Calculated properties

We ran rVV10 on TiVS3Se (space group P3m1) and found that its elastic constant C13 is 15.40 GPa, its elastic constant C33 is 48.45 GPa, its elastic constant C44 is 14.03 GPa, its largest spin moment on one atom is 0.941 μB and its Poisson's ratio (Hill average) is 0.230. When SnCuY (space group P4/nmm) is calculated with r2SCAN+SOC, the formation energy is -0.65 eV/atom. When ordered Cu2ZnSiSe2.5S1.5 (space group P1) is calculated with hybrid DFT (HSE06), the theoretical band gap is 2.09 eV. When Ni8CrV (space group P4/m) ((001) in-plane biaxial strain of -2.4%) is calculated with SevenNet-0 (machine-learned potential), the lowest optical phonon at the zone centre (negative if imaginary) is 152.5 cm⁻¹. We ran r2SCAN+D4 on AlIn3N4 (space group P-43m) (remark: doubtful) and found that its mean electronic relative permittivity is 6.760 and its long-wavelength refractive index (mean over directions) is 2.600. When AgCuB2S2Se2 (space group C2) ((010) in-plane biaxial strain of +1.6%) is calculated with DFT (LDA), the theoretical band gap is 1.46 eV. We ran DFT-PBEsol on chalcopyrite AlAgSe2 (space group I-42d) (uniaxially strained by +2% along [100]) and found that its lowest optical phonon at the zone centre (negative if imaginary) is 23.57 cm⁻¹. When RbCsHCl (space group R3m) is calculated with r2SCAN+D3(BJ)-ATM, the static dielectric constant is 6.2. When VKBr4Cl2 (space group I-4m2) is calculated with vdW-DF3-opt1, the theoretical band gap is 0.42 eV. We ran DFT-PBEsol on ordered Si0.125Ge0.875 (space group P3m1) and found that its volume is 22.4 Å³/atom. When unstrained TeO3 (R-3c) is measured, the volume is 11.27 Å³/atom (diffraction). When TeO3 (space group R-3c) (-0.8% uniaxial strain along [0001]) is calculated with r2SCAN+D3(BJ), the volume is 11.3 Å³/atom. We ran DFT (r2SCAN) on PbHgCuAgSe4 (space group I-4) and found that its density of states within about 0.2 eV of the Fermi level is 0.223 states/eV per atom. We ran DFT-PBEsol on Sn3PbS8 (space group R-3) and found that its volume is 25.7 Å³/atom. When Hf2Te3Se (space group Cm) is calculated with MS2 (remark: doubtful: it includes the strain energy of another functional's geometry), the energy of mixing from HfSe2 and HfTe2 in the P-3m1 structure is 4.648 meV/atom. We ran rVV10 on ordered Ta0.5Nb0.5V2 (space group F-43m) and found that its density of states within about 0.2 eV of the Fermi level is 1.646 states/eV per atom. We ran DFT-PBEsol on Al2GaN2P (space group Cm) ((100) in-plane biaxial strain of +2.4%) (remark: without LO-TO splitting) and found that its highest zone-center phonon frequency is 654 cm-1.